At the HSE level, Li$_2$GaO$_2$F (P-3m1) shows a calculated band-gap energy of 6.4 eV.
According to MACE-MPA-0 (machine-learned potential), MgTaCu$_2$ (P4/mmm) has a volume of 15 Å3/atom.
At the GAM level, ordered Ti$_{0.25}$Hf$_{0.75}$B (Pmm2) shows a volume of 12 Å3/atom.
At the GGA-PBEsol level, ordered InAs$_{0.4}$P$_{0.6}$ (R3m) shows a ΔE$_f$ of -0.2 eV/atom.
According to AM05, Ti$_3$RuPd$_4$ (P4/mmm) has a DOS within ~0.2 eV of E$_F$ of 0.573 states/eV per atom.
At the revTPSS level, Rb$_3$Cr$_3$Se$_2$S$_4$ (P1) (remark: doubtful: it includes the strain energy of another functional's geometry) shows a ΔE$_f$ of -0.9 eV/atom.
According to HSE12s, La$_4$Ag$_2$O (I4/mmm) has a DOS within ~0.2 eV of E$_F$ of 0.715 states/eV per atom.
According to r2SCAN+D3(BJ), As4S3O (P1) has a ΔE$_f$ of -0.3 eV/atom.
According to Stillinger-Weber (force field), CdHg2Zn3Te6 (Pmm2) has a bulk elastic modulus of 47 GPa.
At the WC level, ordered Mg$_{0.5}$Zn$_{0.5}$Cu (P4/mmm) shows a DOS within ~0.2 eV of E$_F$ of 0.264 states/eV per atom.
According to r²SCAN, orthorhombic WTiNb₂C₄ (Pmm2) has a density of 8.705 g cm⁻³, an average nearest-neighbor distance of 2.229 Å, a unit-cell parameter a of 2.829 Å, a cell length b of 2.994 Å, a c of 10.49 Å and an average of the 6 shortest interatomic distances from the Nb site of 2.255 Å.
At the r²SCAN level, LaVO4 (I41/a) (at 1.5 GPa) (remark: without LO-TO splitting) shows a top zone-centre optical mode of 857 cm-1. When LaVO4 (monoclinic monazite, P21/c) at ambient pressure is measured, the highest zone-centre phonon is 874.1 cm⁻¹ (powder, 300 K, Raman spectroscopy).